With HSE12s, we obtain for CoRuAu₂ [I4̄m2] a V/N of 15.8 Å3/atom. With PET-OMat-S (machine-learned potential), we obtain for Sc₄Zr₂Bi₂ON [I4/mmm] a V/N of 18.6 Å3/atom. With PBEsol, we obtain for AgCuSn [Amm2] a V/N of 18.0 Å3/atom. With PET-MAD-S 1.6 (machine-learned potential), we obtain for BaMg₂As₂ [I4/mmm] a V/N of 26.0 Å3/atom. With r2SCAN, we obtain for Ca₄Zn₃CdSi₄ [Imm2] a V/N of 21.7 Å3/atom. Calculations on CdBeSe₂ [I4̄2d] with r2SCAN yield a V/N of 22.2 Å3/atom. Calculations on ZrAuCu₄ [F4̄3m] with HSE06 yield a V/N of 14.1 Å3/atom. Calculations on Al₂BP₂As [I4̄m2] (-1.6% biaxial strain in the (001) plane) with PBEsol yield a V/N of 17.6 Å3/atom. Calculations on TiPtGa [P6₃/mmc] with HSE06 yield a V/N of 15.1 Å3/atom. With PBEsol, we obtain for TiGeO₄ [Cmmm] a V/N of 9.9 Å3/atom. With HSE06, we obtain for YNiB₂ [Amm2] (at 4 GPa) a V/N of 13.2 Å3/atom. Calculations on Cu₃VSe₃Te [R3m] with optB88-vdW yield a V/N of 23.4 Å3/atom. With LDA, we obtain for YGaO₃ [R3c] a V/N of 11.1 Å3/atom. Calculations on TiAgAl6 [P4/mmm] with PET-OMAD-S (machine-learned potential) yield a V/N of 15.9 Å3/atom. Experimentally, SnTe (Fm-3m) has a volume of 31.45 Å³/atom (diffraction). Calculations on SnTe [Pnma] with HSE06 yield a V/N of 32.0 Å3/atom. Calculations on Ba₃SrGe₂S₈ [Pm] with PET-OMat-S (machine-learned potential) yield a V/N of 28.2 Å3/atom. Calculations on CdZnSeTe [P3m1] (-1.5% biaxial strain in the (0001) plane) with PET-MAD-S 1.6 (machine-learned potential) yield a V/N of 28.1 Å3/atom. Calculations on Sr₂Mn₂OS₂F₂ [I4/mmm] with PBEsol yield a V/N of 16.1 Å3/atom. Calculations on V2Al [Cmcm] (+1% biaxial strain in the (010) plane) with PET-MAD-S 1.6 (machine-learned potential) yield a V/N of 13.9 Å3/atom. With optB88-vdW, we obtain for CaFe₂SiP [I4mm] a V/N of 14.9 Å3/atom. With r2SCAN, we obtain for TiAgCu2 [Fm-3m] a V/N of 14.0 Å3/atom. Calculations on CdIn2GeN4 [I-42m] with vdW-DF2 yield a V/N of 15.8 Å3/atom. Calculations on Ca2AuBi [Fm-3m] (-1.5% biaxial strain in the (001) plane) with r2SCAN yield a V/N of 26.5 Å3/atom. Measurements on PbO2 (P42/mnm) at ambient pressure find a volume of 13.88 Å³/atom (diffraction). Calculations on PbO₂ [C2/m] (at 6 GPa) with r²SCAN+SOC yield a V/N of 12.6 Å3/atom.